r²SCAN+D3(BJ) predicts that a neutral sulfur vacancy (V_S) (next to 3 Ti) in TiMoS₂Se₂ [P3m1, #156] (supercell size: 24 atoms) has an average outward breathing displacement of the defect's nearest neighbours of 0.264 Å and a max. displacement of host atoms of 0.677 Å.
PET-OMAD-S (machine-learned potential) predicts that copper indium ditelluride [C2/m, #12] (remark: without LO-TO splitting) has a highest-frequency Γ mode without LO–TO splitting of 138 cm^-1.
PBEsol predicts that ordered Ca₃Sn₀.₅Ge₀.₅O [P4/mmm, #123] has a formation energy per atom of -1.66 eV/atom.
r2SCAN gives the (111) surface plane of CaF2-type cobalt disilicide (15.3-Å-thick slab) a N(E) within ~0.2 eV of E_F of 0.444 states/eV per atom.
SCAN predicts that the (110) surface plane of 3C-carborundum [F-43m, #216] (H-terminated 7.7 Å slab) has a CBM depth below vacuum of 2.87 eV.
r2SCAN gives bcc elemental tin [Im-3m, #229] a unit-cell parameter a of 3.774 Å, a mean distance to the closest neighbouring atom of 3.268 Å and an average nearest-neighbor distance around Sn (CN = 8) of 3.268 Å.
r²SCAN+rVV10 gives a neutral Mo vacancy (next to 6 S) in MoSSe [P-6m2] (24-atom cell) (remark: doubtful: the moment doesn't fit the electron count, so bands are partly filled on this k-mesh) a total magnetization of the cell of 2.715 Bohr magnetons and a maximum local spin moment of 0.226 Bohr magnetons.
PET-MAD-S 1.6 (machine-learned potential) gives SnGe₃HfSiN₈ [Pm, #6] a G_VRH of 47.56 GPa, an E_VRH of 128.1 GPa, a highest Gamma-point phonon wavenumber of the calculated cell of 980.3 cm^-1, a formation energy referenced to the Pm phases of SnGe₃Si₂N₈ and SnGe₃Hf₂N₈ of 31.39 meV per atom, a Voigt-Reuss-Hill Poisson ratio ν_VRH of 0.346 and a longitudinal wave velocity of the polycrystalline aggregate of 5.892 km/s.
LAK gives elemental sulfur [Pm-3m, #221] a N(E) within ~0.4 eV of E_F of 0.479 states/eV per atom.
PBE predicts that the (100) surface plane of monoclinic gallium sesquioxide (12.1-Å-thick slab) has a CBM depth below vacuum of 5.01 eV. In experiments on the (100) surface of Ga2O3 (C2/m), the electron affinity is 4 eV (single crystal, (100) face, photoemission spectroscopy).
r2SCAN predicts that the (100) surface plane of zirconium(IV) oxide [P4₂/nmc, #137] (7.2-Å-thick slab) (remark: doubtful: it includes the strain energy of another functional's geometry) has a surface formation energy of 1.18 J m⁻². Measurements on ZrO2 (tetragonal, P42/nmc) find a mean surface energy of 0.9 J/m² (powder, nanostructure, surface enthalpy, nanocrystalline, area from XRD crystallite size, oxide melt solution calorimetry).
CHGNet 0.3.0 (machine-learned potential) predicts that the (001) surface plane of NbCrP [Pnma, #62] (3.7-Å-thick slab) has a surface formation energy of 1.62 J m⁻².
PBE predicts that the (11-20) surface plane of Pb₂SnSSe₂ [P3m1, #156] (4.3-Å-thick slab) has a CBM depth below vacuum of 3.27 eV.
r2SCAN predicts that cubic sodium tetrathioantimonate has a unit-cell parameter a of 7.165 Å, a density of 2.880 g/cm3, a mean distance to the closest neighbouring atom of 2.569 Å and a shortest interatomic distance of 2.347 Å. Measurements on Na3SbS4 (I-43m) find a = 7.191 Å (cubic).
PBE predicts that ordered W₀.₅Mo₀.₅ [Cmmm, #65] has a N(E) within ~0.2 eV of E_F of 0.533 states/eV per atom and an average electron speed at the Fermi level of 7.783 10⁵ m/s.
rev-vdW-DF2 gives WMoSe4 [Pmma] (remark: doubtful) an electron band mass of 0.67 mₑ.
SevenNet-0 (machine-learned potential) predicts that selenium-site phosphorus (P_Se) (site 2 of 4) in dialuminum triselenide [R3, #146] (1 of 24 replaced) has an energy of substitution of 0.71 eV.
PBEsol predicts that the (11-20) surface plane of ordered In₀.₇₅Al₀.₂₅N [P3m1, #156] (3.4-Å-thick slab) has a theoretical bandgap energy of 1.34 eV.
r2SCAN gives neutral titanium on the zirconium site (Ti_Zr) in ZrTiNO [R3m, #160] (supercell size: 28 atoms) an average outward breathing displacement of the defect's nearest neighbours of -0.067 Å and a max. displacement of host atoms of 0.085 Å.
PW91 predicts that the (010) surface plane of ordered NbAs₀.₅P₀.₅ [Imm2, #44] (3.4-Å-thick slab) has an ionization potential of 4.96 eV.
rev-vdW-DF2 predicts that a 2D sheet of ordered Sn₀.₅Ge₀.₅Bi₂Te₄ [C2/m, #12] (thickness 1 layer) has a formation energy per atom of -0.17 eV/atom.
PBE predicts that PbCdSe2 [P4/mmm] has a N(E) within ~0.4 eV of E_F of 0.158 states/eV per atom.
PBEsol gives HfMoNi₂Si₈ [P2/m, #10] a N(E) within ~0.4 eV of E_F of 0.391 states/eV per atom, a G_VRH of 74.40 GPa, an E_VRH of 192.2 GPa and a highest Gamma-point phonon wavenumber of the calculated cell of 448.5 cm^-1.
SevenNet-0 (machine-learned potential) predicts that B1 calcium monoselenide has an atomic volume of 26.5 A^3/atom.
PBE+D3 gives Cl substituting for S in a sheet of SnSSe (25% Cl) (remark: doubtful: the k-mesh, or the interpolation on it, may be too coarse) a vacuum work function of 5.22 eV.
PBE predicts that MgSnPbBr₆ [P312, #149] (remark: doubtful: it includes the strain energy of another functional's geometry) has a formation energy referenced to the P-31m phases of MgSn₂Br₆ and MgPb₂Br₆ of 0.013 meV per atom.
r2SCAN predicts that the (010) surface of Al2B2N3P [Cm] (6.7 Å film) has an ionization potential of 5.09 eV.
PBEsol gives the (100) surface of Zn5S3SeTe [Imm2] (3.9 Å film) an ionization potential of 5.08 eV.
WC predicts that the (11-20) surface plane of wurtzite gallium monophosphide [P6₃mc, #186] (7.7-Å-thick slab) has a CBM depth below vacuum of 3.89 eV. Experimentally, GaP (F-43m) has an electron affinity of 3.8 eV.
PBE+D3(BJ) predicts that a neutral Nb vacancy (next to 6 P) in NbPBr [P-6m2] (under -0.75% of biaxial strain in the (0001) plane, 24-atom cell) has an average outward breathing displacement of the defect's nearest neighbours of -0.557 Å and a max. displacement of host atoms of 0.588 Å.
LDA gives ordered Na₀.₅Li₀.₅Ta₀.₇₅Nb₀.₂₅O₃ [R3, #146] (remark: doubtful) an electron band mass of 1.01 mₑ.
r²SCAN+D3(BJ) predicts that a 2D sheet of ordered AlSe₀.₅S₀.₅ [P3m1, #156] (thickness 1 layer) has a CBM depth below vacuum of 3.91 eV.